DFT results

TPSS run on ordered Ga₀.₅Al₀.₅N (#156), neutral antisite aluminum on the gallium sublattice (AlGa), 36-atom host supercell, chemical potentials taken from the elemental phases (remark: doubtful: it includes the strain energy of another functional's geometry) finished: formation energy = -2.0 eV
PBE run on TaNbO₅ (#6), zirconium-for-niobium substitution (ZrNb), on 1 of 4 sublattice sites finished: substitution energy = -0.2 eV
r2SCAN+D3(BJ) run on Li3Ga2 (R-3m), (0001) surface, 18.4 Å film finished: surface energy = 2.2 J/m²
PBE run on FeAl₂O₄ (#227) (remark: doubtful: the average over energy may be far from the value at the Fermi level itself, and can even change the other way) finished: density of states within about 0.4 eV of the Fermi level = 0.395 states/eV per atom
r2SCAN run on hexagonal La2O3 (P-3m1), (0001) surface, 12.1 Å film finished: mean distance to the nearest neighbour = 2.429 Å, distance between the film's outermost nuclei = 10.35 Å, shortest distance between two atoms = 2.349 Å
PBEsol run on ordered TiSi₀.₅Ge₀.₅ (#12), gallium-for-silicon substitution (GaSi), on 1 of 7 sublattice sites finished: density of states within about 0.4 eV of the Fermi level = 0.626 states/eV per atom
LDA run on Ga2InN3 (P3m1), neutral Ga vacancy (site 2 of 2), 24-atom cell, from the pure elements (remark: doubtful: it includes the strain energy of another functional's geometry) finished: formation energy = 7.2 eV
PBE run on RuCuAl₄(100) surface (#129), thickness t = 10.3 Å finished: mean distance to the nearest neighbour = 2.488 Å, distance between the film's outermost nuclei = 8.468 Å, shortest distance between two atoms = 2.446 Å
LDA run on TiS₂ (#164) (remark: doubtful) finished: density of states within about 0.2 eV of the Fermi level = 0.206 states/eV per atom
GLLB-SC run on TeO₂, (001) thin film, ~9 Å thick finished: calculated band gap = 4.1 eV
PBEsol run on Hf₃Zr₃CN₅ (#10), neutral nitrogen vacancy (VN) (site 3 of 3), supercell of 24 atoms finished: mean outward shift of the defect site's first shell of neighbours = 0.043 Å, largest shift of a host atom = 0.052 Å
LDA run on ordered Hf₀.₅Zr₀.₅N (#187) finished: formation energy = -2.1 eV per atom
r2SCAN run on L12 VIr₃(111) surface, thickness t = 6.6 Å finished: density of states within about 0.2 eV of the Fermi level = 0.934 states/eV per atom
HSE06@PBE run on BN(110) surface (#216), thickness t = 9.0 Å finished: calculated smallest direct gap = 4.264 eV [experimental value: BN (hexagonal (h-BN), P63/mmc): smallest direct gap 6.4 eV (film, 300 K, photocurrent spectroscopy)]
MACE-MPA-0 (machine-learned potential) run on Mn3CoIr2Ge6 (Cmmm) finished: shear modulus (Hill average) = 72.06 GPa, Young's modulus (Hill average) = 184.2 GPa, highest zone-centre vibration of the computed cell = 273.3 cm⁻¹, Poisson's ratio (Hill average) = 0.278, longitudinal speed of sound in a polycrystal = 5.029 km/s, transverse speed of sound in a polycrystal = 2.787 km/s
r2SCAN run on IrWO₅ (#38), niobium-for-tungsten substitution (NbW), on 1 of 4 sublattice sites finished: density of states within about 0.4 eV of the Fermi level = 0.240 states/eV per atom
PBE run on CdSnO₃(001) surface (#12), thickness t = 7.0 Å finished: electron affinity = 6.3 eV
PET-OMAD-S (machine-learned potential) run on ordered TiTa₀.₅Nb₀.₅C₂ (#10), neutral titanium vacancy (VTi) (site 2 of 2), 32-atom host supercell, chemical potentials taken from the elemental phases finished: formation energy = 6.9 eV
PBE run on LiCoF₄(010) surface (#14), thickness t = 9.6 Å (remark: not the ground state) finished: electron affinity = 7.8 eV
PET-MAD-S 1.6 (machine-learned potential) run on NaScAg₂As₂ (#189) finished: formation energy = -0.6 eV per atom
r2SCAN run on PdSn₄(110) surface (#68), thickness t = 5.6 Å finished: work function = 4.5 eV
PBE run on ordered In₀.₅Ga₀.₂₅Al₀.₂₅N (#6), neutral antisite indium on the gallium sublattice (InGa), 32-atom host supercell, chemical potentials taken from the elemental phases (remark: doubtful: it includes the strain energy of another functional's geometry) finished: formation energy = 1.7 eV
LDA run on orthorhombic perovskite NaSbO₃(100) surface, thickness t = 11.0 Å finished: electron affinity = 5.4 eV
PET-OMat-S (machine-learned potential) run on ordered In₀.₇₅Ga₀.₂₅As (#160), iron-for-gallium substitution (FeGa), on 1 of 4 sublattice sites finished: substitution energy = 1.7 eV